According to PBE, rutile GeO2 in P42/mnm (ε_biax = +3% in the (001) plane) (remark: doubtful) has a mean electronic relative permittivity of 4.678 and a long-wavelength refractive index (mean over directions) of 2.163. In the lab, unstrained GeO2 (P42/mnm) shows an electronic permittivity of 4.1 (in the basal plane). In the lab, unstrained GeO2 (tetragonal, rutile, P42/mnm) shows a refractive index of 2.05.

According to PBEsol, trigonal MgHgZnS3 in P3m1 (remark: doubtful) has a mean electronic relative permittivity of 6.603 and a long-wavelength refractive index (mean over directions) of 2.570.

According to PBE+D3(BJ), 1T-SnSe2 in P-3m1 (remark: doubtful) has a mean electronic relative permittivity of 13.20. As measured, SnSe2 (P-3m1) has an electronic permittivity of 10.7 (in the basal plane, infrared reflectivity).

At the LDA level, tetragonal BaO2 in I4/mmm shows a mean electronic relative permittivity of 3.679, a long-wavelength refractive index (mean over directions) of 1.918 and a birefringence (extraordinary less ordinary index) of 0.079. In experiments on it, the refractive index is 1.85 (at 589 nm, greatest principal value).

According to PBEsol, MgCdTe2 in R3m (+0.75% biaxial strain in the (0001) plane) (remark: doubtful) has a mean electronic relative permittivity of 7.059 and a long-wavelength refractive index (mean over directions) of 2.657.

According to PBEsol, wurtzite AlN in P63mc has a mean electronic relative permittivity of 4.568. Measurements on it find an electronic permittivity of 4.6.

At the PBE level, orthorhombic perovskite BaTiO3 shows a mean electronic relative permittivity of 5.665 and a long-wavelength refractive index (mean over directions) of 2.380. In the lab, it shows a refractive index of 2.395 (orthorhombic, at 589 nm, least principal value). In the lab, BaTiO3 (P4mm) shows an electronic permittivity of 5.4.

At the LDA level, tetragonal YOCl (ε_biax = +3% in the (001) plane) shows a mean electronic relative permittivity of 4.435, a long-wavelength refractive index (mean over directions) of 2.106 and a birefringence (extraordinary less ordinary index) of -0.064.

At the PBEsol level, wurtzite AlSb in P63mc (ε_biax = -0.5% in the (11-20) plane) (remark: doubtful) shows a mean electronic relative permittivity of 11.66. In experiments on unstrained AlSb (F-43m), the electronic permittivity is 10.24.

At the PBE level, cubic RbF in Pm-3m shows a mean electronic relative permittivity of 2.267, a long-wavelength refractive index (mean over directions) of 1.506 and a birefringence (extraordinary less ordinary index) of 0.000. Experiment gives RbF (Fm-3m) a refractive index of 1.398 (at 589.3 nm, immersion method). Experiment gives RbF (NaCl structure, Fm-3m) an electronic permittivity of 1.93 (290 K).

At the PBE+D3(BJ) level, vacancy-ordered double perovskite Rb2SnCl6 shows a mean electronic relative permittivity of 2.932, a long-wavelength refractive index (mean over directions) of 1.712 and a birefringence (extraordinary less ordinary index) of 0.000. Experiment gives Rb2SnCl6 (Fm-3m) a refractive index of 1.658 (at 589 nm).

At the PBE+D2 level, hexagonal NaCl in P63/mmc (initialized in the wurtzite phase) shows a mean electronic relative permittivity of 2.176, a long-wavelength refractive index (mean over directions) of 1.475 and a birefringence (extraordinary less ordinary index) of 0.034. In the lab, NaCl (Fm-3m) shows a refractive index of 1.53 (yellow light). In the lab, NaCl (cubic, Fm-3m) shows an electronic permittivity of 2.25.